Computed values

We ran HSE on TiTaSb (I4/mmm) and found that its calculated band gap is 0.0 eV.
We ran HSE06+D3(BJ) on 1T-hafnium disulfide (under biaxial strain of -0.75% in the (0001) plane) and found that its calculated band gap is 1.8 eV. Experiment gives unstrained HfS2 (1T octahedral layered, P-3m1) a band gap of 1.96 eV.
When monoclinic Ir3Ru2NiSc6 (C2/m) (+3% uniaxial deformation along [010]) is calculated with r²SCAN+SOC, the calculated band gap is 0.0 eV.
We ran HSE on cubic AlPd2Zr (Fm-3m) (cell parameters taken from ZrPd2In) and found that its calculated band gap is 0.0 eV. Experiment gives unstrained AlPd2Zr (Heusler, Fm-3m) a band gap of 0 eV (a metal, no gap).
When tetragonal Bi2Mg2NaK (P4mm) is calculated with HSE, the calculated band gap is 0.7 eV.
When Y2CrN (C2/m) is calculated with HSE, the calculated band gap is 0.0 eV.
When orthorhombic Zn2HgSSe2 (Imm2) is calculated with evGW@r²SCAN, the calculated band gap is 1.5 eV.
When HfTiMoAu (P4mm) is calculated with HSE, the calculated band gap is 0.0 eV.
When tetragonal PtNaPO4 (I4/mcm) is calculated with r²SCAN+D3(BJ)-ATM, the calculated band gap is 2.6 eV.
We ran WC on orthorhombic MoWC2 (Pmm2) and found that its calculated band gap is 0.0 eV. In the lab, MoWC2 (hexagonal, P-6m2) shows a band gap of 0 eV (a metal, no gap).
We ran HSE12+SOC on trigonal lutetium oxide (Lu2O3) (P-3m1) (external pressure of 8 GPa) and found that its calculated band gap is 6.3 eV. In experiments on Lu2O3 (cubic, Ia-3) at ambient pressure, the band gap is 5.8 eV.
We ran GW (G0W0 from r²SCAN) on monoclinic Cs4Si2As3P (Cm) and found that its calculated band gap is 2.2 eV.